Benchmark for Ta3I7 (Cmce)

Volume: calculated: r²SCAN+rVV10 34.72 Å³/atom; rev-vdW-DF2 34.49 Å³/atom | expt.: 34.08 Å³/atom (diffraction)
Density: calculated: rev-vdW-DF2 6.89 g/cm³; r²SCAN+rVV10 6.84 g/cm³ | expt.: 6.85 g/cm³